First-principles data

Co3Ir2Ga4Al2 [P-3m1], (01-12) surface, no spin
functional: DFT (PBEsol)
work function: 4.74 eV

ordered Hf1.5Zr1.5W2N3S4Cl2F [P3]
functional: r2SCAN meta-GGA
volume: 18.5 Å³ per atom

Ti2Te3 [Cm]
functional: DFT (PBEsol)
volume: 23.8 Å³ per atom

Cl4 Cs2 Mg1 [I4/mmm], (001) facet
functional: r²SCAN+rVV10
ionization potential: 6.10 eV

Cu3 O4 P1 [I-42m]
functional: r2SCAN meta-GGA
volume: 11.2 Å³ per atom

C6 Hf7 O2 [P-3m1]
functional: r2SCAN meta-GGA
energy of formation: -1.55 eV per atom

C9 Sc4 V6 [Cm], no spin
functional: r2SCAN meta-GGA
calculated band gap: 0.00 eV

TiPt2Zn [I4/mmm], (112) surface
functional: r2SCAN meta-GGA
remark: on (112), next to Pt
barrier to splitting gaseous H2 in r2SCAN: 0.17 eV
barrier to splitting adsorbed H2 in r2SCAN: 0.48 eV
transition-state energy for splitting H2 in r2SCAN: 0.17 eV

Bi2 O7 Ra2 [Imma]
functional: r²SCAN+rVV10
volume: 16.9 Å³ per atom

Ga1 Ni1 Sn1 [R-3m], (0001) facet, no spin
functional: DFT (PBEsol)
work function: 4.38 eV

Cs6 Ga4 Pt1 S10 [C2/m], (20-1) facet
functional: r2SCAN meta-GGA
surface energy: 0.14 J/m²

Ni2 Rh1 Si6 [Immm]
functional: DFT (PBEsol)
density: 5.29 g/cm³
energy above competing phases: -16 meV/atom
states at Fermi level: 0.14 per eV per atom

CuTe [P3m1]
functional: r2SCAN meta-GGA
volume: 24.2 Å³ per atom
measured: CuTe (Pmmn): volume = 21.37 Å³/atom (diffraction)

N7 Ti6 [P-3m1], (0001) facet
functional: r2SCAN meta-GGA
remark: on (0001), O next to Ti, H to N
energy of H2O's fragments side by side in r2SCAN: -1.12 eV

O4 Tl2 W1 [Fddd], (010) facet
functional: r²SCAN+rVV10
ionization potential: 6.40 eV

Nb2 O6 Pb1 [R3m], (11-23) facet
functional: DFT (PBEsol)
remark: perhaps lowered by a distortion
surface energy: 0.65 J/m²

Al1 Mg1 Sc1 Se4 [Imma]
functional: r2SCAN meta-GGA
volume: 23.3 Å³ per atom

Si2 Tc1 W7 [P4/mmm]
functional: r2SCAN meta-GGA
density: 15.96 g/cm³
energy above competing phases: 43 meV/atom
cohesive energy: 7.26 eV/atom
states at Fermi level: 0.34 per eV per atom

skutterudite Sn3Ir2S3 [R-3]
functional: an optimally tuned hybrid (PBE-based, with a spin-orbit correction)
calculated excess of the least direct gap over the band gap, by the optimally tuned hybrid: 0.00 eV

Cd6 Cl1 H1 S7 Zn1 [Pmn21]
functional: r²SCAN+rVV10
energy of formation: -0.79 eV per atom

Cu6Zn7Al4Se16 [P1], (11-2) surface
functional: r2SCAN meta-GGA
surface energy: 0.46 J/m²

C3 N1 Ti3 V1 [Pmmm]
functional: r2SCAN meta-GGA
energy of formation: -1.14 eV per atom

zircon-type HfSiO4, (100) facet
functional: r2SCAN meta-GGA
surface energy: 1.16 J/m²

Ba1 Be1 F4 O2 Si1 [P21]
functional: r2SCAN meta-GGA
net moment: 0.00 μB per atom

TaVO5 [Pnma]
functional: r2SCAN meta-GGA
calculated band gap: 2.56 eV

F3 K1 Sn1 [P213]
functional: r2SCAN meta-GGA
calculated band gap: 4.47 eV

Ca3 S1 Se1 Te1 [P3m1], (01-13) facet
functional: r²SCAN+rVV10
surface energy: 0.71 J/m²

half-Heusler ZrRuTe, start: r²SCAN
functional: GW (G0W0 from r²SCAN)
calculated band gap: 1.39 eV

Ge3 Hf1 Mg1 O9 [R-3]
functional: r2SCAN meta-GGA
calculated band gap: 4.68 eV

Cu8 Y1 [R-3m]
functional: r2SCAN meta-GGA
shear modulus: 47 GPa
Young's modulus: 126 GPa

Al7 Cu1 P8 S8 Ti1 Zn7 [R3m]
functional: r²SCANh
volume: 20.0 Å³ per atom

Cs1 F5 Mo2 O4 [C2/c]
functional: HSE06+D3
net moment: 0.00 μB per atom